{"formula": "SnSi5N8", "sg": "Pm", "xc": "r2SCAN", "atomic volume [A^3/atom]": 11}
{"formula": "CoAl₃", "sg": "R3̄m, No. 166", "xc": "PBEsol", "atomic volume [A^3/atom]": 14}
{"formula": "Zr₃GeSn₂", "sg": "Cm, No. 8", "xc": "r2SCAN", "atomic volume [A^3/atom]": 22}
{"formula": "NaFeHf2F11", "sg": "C2/m", "xc": "PBE+U", "atomic volume [A^3/atom]": 15}
{"formula": "In9Ga3Se6TeS5", "sg": "P31m", "xc": "PBE+D3(BJ)", "atomic volume [A^3/atom]": 28}
{"formula": "NiAgIn", "sg": "P3m1, No. 156", "xc": "PBEsol", "atomic volume [A^3/atom]": 16}
{"formula": "tetragonal La₂CoO₄", "sg": "I4/mmm, No. 139", "case": "[100] axis strained uniaxially by +2%", "xc": "PBE", "atomic volume [A^3/atom]": 14, "expt.": "unstrained La2CoO4 (Cmce): volume 13.50 Å³/atom (diffraction)"}
{"formula": "rhombohedral GeSe", "sg": "R3m, No. 160", "xc": "LDA", "atomic volume [A^3/atom]": 21, "expt.": "GeSe (Pnma): volume 22.91 Å³/atom (diffraction)"}
{"formula": "Sn3GeO8", "sg": "C2/m", "xc": "PBEsol", "atomic volume [A^3/atom]": 11}
{"formula": "ScYTi₂O₆", "sg": "R32, No. 155", "case": "4.5 GPa", "xc": "PBE", "atomic volume [A^3/atom]": 11}
{"formula": "CrMn₂Ni₃P₃", "sg": "Amm2, No. 38", "case": "(010) biaxial strain, ε = -2%", "xc": "PBEsol", "atomic volume [A^3/atom]": 11}
{"formula": "AlBN2", "sg": "P-6m2", "case": "at 0.5 GPa", "xc": "PBE+D3", "atomic volume [A^3/atom]": 12}
{"formula": "ZrSiO₄", "sg": "F4̄3m, No. 216", "xc": "MACE-MPA-0 (machine-learned potential)", "atomic volume [A^3/atom]": 24, "expt.": "ZrSiO4 (I41/amd): volume 10.86 Å³/atom (diffraction)"}
{"formula": "ordered Cd₀.₅Zn₀.₅Se", "sg": "R3m, No. 160", "case": "(0001) biaxial strain, ε = -1%", "xc": "PET-OMAD-S+D3(BJ) (machine-learned potential)", "atomic volume [A^3/atom]": 24}
{"formula": "ordered Ga₁.₅Al₀.₅BN₃", "sg": "Cm, No. 8", "case": "2.5 GPa", "xc": "MACE-MPA-0 (machine-learned potential)", "atomic volume [A^3/atom]": 9}
{"formula": "ZnSiN₂", "sg": "P3m1, No. 156", "case": "[0001] axis strained uniaxially by +1%", "xc": "WC", "atomic volume [A^3/atom]": 11}
{"formula": "ordered Hf₀.₇₅Ti₀.₂₅N", "sg": "R3̄m, No. 166", "case": "(0001) biaxial strain, ε = +1%", "xc": "PET-MAD-S 1.6 (machine-learned potential)", "atomic volume [A^3/atom]": 11}
{"formula": "ordered Ga₀.₅Al₀.₅As₀.₅Sb₀.₅", "sg": "P3m1, No. 156", "xc": "PET-MAD-S 1.6 (machine-learned potential)", "atomic volume [A^3/atom]": 26}
{"formula": "ordered HgSe₀.₅S₀.₅", "sg": "P4̄m2, No. 115", "xc": "LDA", "atomic volume [A^3/atom]": 26}
{"formula": "LiSr₃TaO₆", "sg": "R3̄c, No. 167", "xc": "PBE", "atomic volume [A^3/atom]": 14}
{"formula": "ordered RbAgSi₀.₅Ge₀.₅O₃", "sg": "C2, No. 5", "xc": "MACE-MPA-0+D3(BJ) (machine-learned potential)", "atomic volume [A^3/atom]": 16}
{"formula": "ordered Ga₀.₅Al₀.₅P₀.₂₅As₀.₇₅", "sg": "Cm, No. 8", "case": "[100] axis strained uniaxially by -1%", "xc": "PBEsol", "atomic volume [A^3/atom]": 22}
{"formula": "ZrTa₂W₃C₆", "sg": "Cm, No. 8", "case": "[010] axis strained uniaxially by +1.6%", "xc": "PET-OMat-S (machine-learned potential)", "atomic volume [A^3/atom]": 11}
{"formula": "BaTiO₂S", "sg": "P4/mmm, No. 123", "xc": "PBE+U", "atomic volume [A^3/atom]": 17}